Compound; Space group; Case; Method; Remark; Result; experiment
MgZnO2; I-42d; neutral O vacancy, under +0.75% of biaxial strain in the (001) plane, 32-atom cell; SCAN; -; "calculated widest gap near the Fermi level 1.983 eV; calculated gap between filled and empty levels 1.983 eV"; MgZnO2 (alloy, P63mc): band gap 4.5 eV (film)
cristobalite-type germania; P4_12_12; Pb substituting for Ge, 1 out of 8; HSE06; -; "calculated widest gap near the Fermi level 4.185 eV; calculated gap between filled and empty levels 4.185 eV"; undoped GeO2 (amorphous): optical gap 5.63 eV
Ca2ScOsO6; P21/c; -; HSEsol; not the ground state; "calculated widest gap near the Fermi level 1.645 eV; calculated gap between filled and empty levels 1.645 eV; largest spin moment on one atom 1.643 μB"; -
As4Ge2Sn; P-42m; Ga substituting for Sn, 1 out of 4; HSE06; -; "calculated widest gap near the Fermi level 0.458 eV; calculated gap between filled and empty levels 0.000 eV"; -